Computed values

With RPBE, we obtain for Ce3Pd3Bi4 in I-43d a ΔE_f of -0.78 eV/atom.
With r2SCAN+D3, we obtain for caesium germanium iodide in R3m a mean atomic volume of 42.8 Å^3/atom. As measured, it has a volume of 42.79 Å³/atom (293 K, diffraction).
Calculations on Rb4Ge(P2Se6)2 in Pca21 (on the r2SCAN+rVV10 structure) with PBE0 yield a calculated min. direct gap of 2.94 eV.
Calculations on strontium diazide in Fddd with r2SCAN+D3 yield a lattice parameter a of 6.098 Å, a unit cell dimension b of 11.546 Å and a c of 11.681 Å. Experimentally, it has a = 6.12, b = 11.546, c = 11.826 Å (single crystal, single-crystal X-ray diffraction, on the paper's own axes).
Calculations on spinel cadmium indium oxide in Fd-3m with r2SCANh yield a calculated energy gap of 2.39 eV.
Calculations on Ba3Sr2Ti5O15 in C2/m with r2SCAN meta-GGA yield a c of 6.860 Å.
With HSE06 hybrid DFT, we obtain for GdPd3 in Pm-3m a spin moment of gadolinium of 7.03 μ_B.
With BLYP, we obtain for pyrite-type osmium diselenide a mean atomic volume of 19.2 Å^3/atom. Experiment gives it a volume of 17.52 Å³/atom (diffraction).
With AM05, we obtain for orthorhombic cesium lead tribromide in Pnma a lattice parameter a of 8.436 Å, a unit cell dimension b of 11.767 Å and a c of 8.181 Å. In the lab, it shows a = 5.874 Å (perovskite, on the paper's own axes).
With optB88-vdW, we obtain for Ag2MoI4O14 in C2/c a ΔE_f of -0.73 eV/atom.
Calculations on rutile iridium dioxide with PBE0 yield a lattice parameter a of 4.470 Å and a c of 3.138 Å. When it is measured, a = 4.505, c = 3.159 Å (rutile).
With B3LYP, we obtain for BaY2ZnO5 in Pnma an electronic part of the relative permittivity (ε_el) of 3.93.
Calculations on Ba2GdInTe5 in Cmc21 with revPBE+D3 yield a calculated min. direct gap of 0.72 eV.
With vdW-DF-cx, we obtain for Heusler Co2MnSi in Fm-3m a ΔE_f of -0.45 eV/atom. In the lab, it shows a formation enthalpy of -169.6 kJ/mol (powder, 298 K, high-temperature direct synthesis calorimetry).
With r2SCAN0, we obtain for terbium orthovanadate in I41/amd an aggregate shear modulus of 56.0 GPa, a polycrystalline Young's modulus E of 149 GPa, an effective isotropic Poisson ratio of 0.333, an elastic stiffness c11 of 272 GPa, an elastic stiffness c12 of 49.6 GPa and an elastic stiffness c13 of 93.0 GPa. In experiments on it, the C11 is 240 GPa and the C12 is 55 GPa.
With DFT (PBE), we obtain for boron nitride in F-43m a ΔE_f of -1.17 eV/atom. When BN (F-43m) is measured, the formation enthalpy is -266.8 kJ/mol (cubic (c-BN), 298 K, fluorine combustion calorimetry).
With r2SCAN+D3, we obtain for cubic spinel cadmium dichromium tetraoxide (remark: without LO-TO splitting) a top zone-centre optical mode of 697 cm-1. In the lab, CdCr2O4 (Fd-3m) shows a highest zone-centre phonon of 647 cm⁻¹ (cubic spinel, single crystal, 290 K, Raman scattering).
Calculations on AsSeI in P21/c with DFT (PBE) yield a mean atomic volume of 34.8 Å^3/atom. As measured, it has a volume of 30.09 Å³/atom (diffraction).
Calculations on rock-salt strontium sulphide with HSE06+D3 yield a low-frequency dielectric constant of 9.8. When it is measured, the static permittivity is 9.4.
With PBE+U, we obtain for disodium molybdate in Fd-3m (remark: of the electrons alone, at long wavelengths) a refractive index n of 1.70 and a linear birefringence of 0.000. Experimentally, it has a refractive index of 1.714.
Calculations on dimolybdenum trisulfide in P21/m with LAK yield a mean atomic volume of 17.7 Å^3/atom. When it is measured, the volume is 16.48 Å³/atom (diffraction).
Calculations on Nb3Au in Pm-3n with HSE06 hybrid DFT yield a θ_D of 331 K. As measured, it has a Debye temperature of 280 K (A15, calorimetric).
Calculations on ulexite (NaCaB5O6(OH)6·5H2O) with r2SCAN+rVV10 yield an elastic stiffness c33 of 70.8 GPa, an elastic stiffness c44 of 19.3 GPa and an elastic stiffness c66 of 13.7 GPa.
With r2SCAN+D4, we obtain for sodium octaborate in P21/c a lattice parameter a of 8.315 Å, a unit cell dimension b of 17.704 Å, a c of 6.472 Å and an interaxial angle β of 98.37 °.